- Cd4HgS3Te2 (Cm), neutral Te vacancy (site 1 of 2), 30-atom cell, from the pure elements: MS-PBEl (remark: doubtful: it includes the strain energy of another functional's geometry) formation energy 1.7 eV
- Y2NiN2(001) slab (I4/mmm, No. 139), 11.9 Å film: r2SCAN+rVV10 density of states within about 0.2 eV of the Fermi level 0.286 states/eV per atom
- CaAu2Al(11-20) slab (R-3m, No. 166), 4.5 Å film: PBEsol surface energy 0.9 J/m2
- Fe3AlSi2(110) slab (P4/mmm, No. 123), 5.8 Å film: MACE-MPA-0 (machine-learned potential) surface energy 1.9 J/m2
- Mg3Zn18S9P2Te10 (P1), middle pair: r2SCAN+D3(BJ)+SOC (remark: doubtful: it includes the strain energy of another functional's geometry) interaction energy of the pair (negative for attraction) 0.093 eV
- Cd2SSe (Pmmn), (100) surface, 9.7 Å film: LDA work function 5.2 eV
- KAg2VO4 (I-42m): PBEsol (remark: without LO-TO splitting) highest zone-center phonon frequency 763 cm-1
- In4P3Sb (Pmm2), Pb substituting for In (next to 2 P and 2 Sb), 1 in 16: LDA (remark: doubtful: it includes the strain energy of another functional's geometry) substitution energy 1.2 eV
- HfSnS2Te2 (P2/m, No. 10), atomically thin sheet, 1 layer: r2SCAN+rVV10 (remark: doubtful: it includes the strain energy of another functional's geometry) formation energy -0.7 eV/atom
- ScRh4In3 (C2/m, No. 12): PBEsol+DMFT computed band gap 0.0 eV
- Cu2CdGeS2Se2 (C2, No. 5), substitutional Zn on the Cu site, 1 in 8: HSE06 (remark: doubtful) computed widest gap near the Fermi level 1.032 eV
- Ti4AuGaC2 (P-6m2), (11-20) surface, 7.6 Å film: HSE06 computed band gap 0.0 eV
- La2Sb (I4/mmm, No. 139): WC volume 32 Å³/atom; vs expt.: volume = 32.32 Å³/atom (diffraction)
- TaNbCu2Al2 (Amm2, No. 38): HSEsol density of states within about 0.4 eV of the Fermi level 0.466 states/eV per atom
- Co5CuGa4 (P4/mmm, No. 123): PBEsol bulk modulus 201 GPa
- Ru3Co (P-6m2), neutral Ru vacancy (next to 12 Ru), 36-atom cell: r2SCAN density of states within about 0.4 eV of the Fermi level 0.896 states/eV per atom, spin polarisation near the Fermi level -11.84 %, largest spin moment on one atom 1.879 μB
- AuSn5Sb4 (I4/mmm), neutral Sb vacancy (site 1 of 2), 30-atom cell: PBEsol density of states within about 0.4 eV of the Fermi level 0.502 states/eV per atom
- Ga2Te5 (digallium pentatelluride) (I4/m, No. 87), substitutional Nb on the Ga site, 12.5% Nb: r2SCAN net spin moment of the cell 2 μB, largest spin moment on one atom 1.431 μB
- Ti4Ir3 (P-1, No. 2), neutral vacancy on the Ir sublattice (site 3 of 3), 28-atom cell, Ti-rich: r2SCAN formation energy 0.3 eV
- ordered Cd0.5Zn0.5Se (R3m, No. 160), neutral antisite Cd on the Zn sublattice (site 1 of 2), 32-atom cell, from the pure elements: PBEsol formation energy 0.2 eV
- Li7TaO6 (R3, No. 146), substitutional Co on the Li site (site 1 of 3), 1 in 14: AM05 (remark: doubtful: it includes the strain energy of another functional's geometry) substitution energy 4.5 eV
- V5Si (Cmmm): PBEsol density of states within about 0.2 eV of the Fermi level 0.957 states/eV per atom, shear modulus (Hill average) 62.65 GPa, Young's modulus (Hill average) 170.5 GPa, Poisson's ratio (Hill average) 0.360, longitudinal speed of sound in a polycrystal 6.841 km/s, transverse speed of sound in a polycrystal 3.196 km/s
- W2Ir9Pt (P4/mmm, No. 123), neutral vacancy on the Ir sublattice (site 3 of 4), 48-atom cell: PBEsol density of states within about 0.4 eV of the Fermi level 0.713 states/eV per atom
- Mg2TiSn (P4/mmm): HSE12 density of states within about 0.4 eV of the Fermi level 0.369 states/eV per atom